With PBE+D3(BJ), we obtain for a sheet of In2TeSe a calculated band gap of 1.19 eV.
With PET-OMat-S+D3(BJ) (machine-learned potential), we obtain for AlScN2 [Pmmn] a shear modulus (Hill average) of 162.0 GPa, a Young's modulus (Hill average) of 394.2 GPa, a Poisson's ratio (Hill average) of 0.217, a longitudinal speed of sound in a polycrystal of 10.28 km/s, a transverse speed of sound in a polycrystal of 6.183 km/s and an elastic Debye temperature of 951.6 K.
Calculations on a 2D sheet of MoWS3Se with DFT-HSE06 (remark: doubtful) yield an electron affinity of 4.13 eV.
With DFT-PBEsol, we obtain for SnGe3S6Se2 [P1] a bulk modulus of 18 GPa.
Calculations on Cs3P2Br7Cl2 [Cm] with rSCAN (remark: doubtful: it includes the strain energy of another functional's geometry) yield an energy of mixing from Cs3P2Cl9 and Cs3P2Br9 in the P-3m1 structure of 3.387 meV/atom.
With DFT-r2SCAN, we obtain for Si_Ga in hexagonal GaN (5.56% Si) a calculated widest gap near the Fermi level of 2.365 eV and a calculated gap between filled and empty levels of 0.000 eV. When undoped GaN (wurtzite, P63mc) is measured, the band gap is 3.4 eV (optical).
Calculations on CsKSiF6 [F-43m] with DFT (LDA) yield a bulk modulus of 27 GPa.
With revPBE, we obtain for C_N in wurtzite BN (1 in 24) (remark: doubtful: it includes the strain energy of another functional's geometry) a substitution energy of 4.50 eV.
Calculations on the (110) surface of PtPdZn2 [Pmmm] (4.4 Å film) with DFT-PBEsol yield a surface energy of 1.48 J/m2.
Calculations on Ga_Al^× (site 2 of 2) in InAl2GaO6 [R3] (40-atom cell, from the pure elements) with r2SCAN+D4 (remark: doubtful: it includes the strain energy of another functional's geometry) yield a defect formation energy of 3.01 eV.
With DFT-HSE06, we obtain for Ag_Au in half-Heusler SnAuSc [F-43m] (1 in 16) a calculated widest gap near the Fermi level of 0.293 eV and a calculated gap between filled and empty levels of 0.293 eV.
Calculations on Al3In5As2Sb6 [Pm] with DFT-PBEsol (remark: doubtful) yield a shear modulus (Hill average) of 23.42 GPa, a Young's modulus (Hill average) of 60.28 GPa, a Poisson's ratio (Hill average) of 0.287, a Vickers hardness (empirical estimate) of 3.537 GPa, a longitudinal speed of sound in a polycrystal of 3.887 km/s and a transverse speed of sound in a polycrystal of 2.126 km/s.
Calculations on a (0001)-oriented InMo3Te3 surface [P63/m] (11.4 Å film) with PET-OMAD-S (machine-learned potential) yield a surface energy of 0.87 J/m2.
With DFT-PBEsol, we obtain for NbTiCN [I-4m2] (remark: doubtful: it includes the strain energy of another functional's geometry) an energy of mixing from TiNbN2 and TiNbC2 in the P4/mmm structure of -30.73 meV/atom.
Calculations on a (100)-oriented InCuAg2 surface [I-4m2] (4.0 Å film) with DFT-PBEsol (remark: doubtful) yield a density of states within about 0.2 eV of the Fermi level of 0.330 states/eV per atom.
Calculations on a (10-10)-oriented VPtSi surface [P63/mmc] (14.6 Å film) with MACE-MPA-0 (machine-learned potential) yield a surface energy of 1.61 J/m2.
Calculations on P_Te in a sheet of PtTiSe3Te (1 in 6) with DFT-PBEsol yield a lattice constant a of 3.563 Å, a lattice constant b of 6.041 Å, a height between the outermost atoms of 3.496 Å, a mean distance from the doped site to its 3 nearest neighbours of 2.473 Å and a change in area per atom of -1.219 %.
Calculations on the (110) surface of AgNiAl [I4mm] (4.2 Å film) with DFT-PBE yield a work function of 4.35 eV.
With HSE06@PBE, we obtain for a (010)-oriented SnZn2O4 surface [Pbam] (9.7 Å film) an ionization energy of 7.60 eV. Measurements on SnZn2O4 (Fd-3m) find an ionisation energy of 7.94 eV.
Calculations on a 2D sheet of Hf3GeSe6S2 with DFT-HSE06 yield a calculated band gap of 0.00 eV.
Calculations on the (110) surface of Co3Pd2 [I4/mmm] (5.5 Å film) with DFT-PBEsol yield a calculated band gap of 0.00 eV.
Calculations on a (110)-oriented fcc ScH2 surface (6.7 Å film) with DFT-PBEsol yield a work function of 2.22 eV.
Calculations on the (10-10) surface of CdMnTe2 [P-3m1] (3.7 Å film) with DFT-PBEsol (remark: not the ground state) yield a work function of 4.60 eV.
With revPBE, we obtain for a slab cut parallel to the (001) plane of AlAu2 (about 9 Å thick, with Ga for the outermost Au) a density of states within about 0.2 eV of the Fermi level of 0.334 states/eV per atom.
With DFT-r2SCAN, we obtain for the (010) surface of Ni2GeSi [Pmc21] (11.3 Å film) (remark: doubtful: it includes the strain energy of another functional's geometry) a surface energy of 2.16 J/m2.
Calculations on a neutral Mo vacancy (site 2 of 2) in WMo3S6Se2 [P-6m2] (36-atom cell, from the pure elements) with PET-OMat-S+D3(BJ) (machine-learned potential) yield a defect formation energy of 6.36 eV.
With DFT-r2SCAN, we obtain for the (10-10) surface of Hf2CO [R-3m] (3.7 Å film) a density of states within about 0.2 eV of the Fermi level of 0.577 states/eV per atom.
With DFT-PBEsol, we obtain for the (001) surface of Ru2Al3 [I4/mmm] (14.3 Å film) a surface energy of 1.45 J/m2.
Calculations on Cl substituting for O in rutile TiO2 [P42/mnm] (1 in 16) with PBE0 (remark: doubtful) yield a net spin moment of the cell of 0.250 μB and a largest spin moment on one atom of 0.073 μB.
With DFT-PBEsol, we obtain for Al4ZnMgO8 [F-43m] a mean electronic relative permittivity of 3.272, a long-wavelength refractive index (mean over directions) of 1.809 and a birefringence (extraordinary less ordinary index) of 0.000.
With DFT-PBEsol, we obtain for Ge_Ga in GaAuLi2 [F-43m] (1 in 8) a density of states within about 0.4 eV of the Fermi level of 0.297 states/eV per atom.
Calculations on Sn3PtS8 [P-1] with HSEsol yield a calculated widest gap near the Fermi level of 1.620 eV and a calculated gap between filled and empty levels of 1.620 eV.